Simulation summary

PBEsol gives Ac₃O₄ (space group P3̄m1) a bulk modulus of 80 GPa.

r²SCAN+U gives CdMnO2 (space group R-3m) a calculated band gap of 0.09 eV.

r²SCAN+rVV10 predicts that SrLa₅ZnW₂O₁₃Cl₅ (space group P1̄) has a calculated band gap of 3.29 eV.

r2SCAN predicts that La4Sb3H3 (space group I-43d) has a volume of 23.2 Å³/atom.

r2SCAN predicts that La7Se10 (space group Cc) has a calculated band gap of 0.00 eV.

r2SCAN predicts that LiReO₄ (space group P1̄) has a density of 4.95 g/cm³, an energy above competing phases of -154 meV/atom and a cohesive energy of 5.41 eV/atom. In the lab, it shows a density of 4.81 g/cm³.

r2SCAN predicts that Li₄Ca₃Si₂N₆ (space group C2/m) has a bulk modulus of 101 GPa.

r2SCAN predicts that α-Mg₂V₂O₇ has a calculated band gap of 3.56 eV.

PBEsol gives corundum-type Ti2O3 (space group R-3c) a volume of 10.2 Å³/atom. Experimentally, Ti2O3 (R-3c) has a volume of 10.44 Å³/atom (diffraction).

the study of adsorption in BEEF-vdW (on RPBE's structures) predicts that the (100) surface of Ti7TaN8 (space group Fm-3m) (slab: large) has a spread of the adsorption energy of H over BEEF-vdW's ensemble of 0.23 eV.

HSE06 gives Ba₃Ti₃O₆(BO₃)₂ (space group P6̄2m) a net moment of 0.00 μB/atom.

a fit to the RPA's screening (on r²SCAN's bands) gives YBiO₃ (space group R3̄) an inverse range of the screening of 1.30 Å⁻¹.